At the DFT (LDA) level, Al1 As3 Ga1 In1 (space group No. 44) shows an electron effective mass m* of 0.04 m0.

According to DFT-PBEsol, β-Si3N4 (space group No. 176) (input structure in space group P63/m) has a minimum optical phonon frequency ω_min at the Γ point (imaginary modes negative) of 174.4 cm-1, an average high-frequency dielectric constant of 4.307, a directionally averaged long-wavelength refractive index of 2.075 and a refractive index difference ne − no of 0.019. Experiment gives Si3N4 (P63/m) an electronic permittivity of 4 and a refractive index of 2.05 (β, at 589 nm, least principal value).

According to MACE-MPA-0 (machine-learned potential), Li1 Na2 O4 Sb1 (space group No. 187) (-1% (0001) biaxial strain) has an atomic volume of 13 Å³/atom.

At the DFT-PBEsol level, VNbO4 (space group I-4m2) (+0.5% biaxial strain in the (100) plane) shows a magnetic moment per atom of 0.3 μB per atom.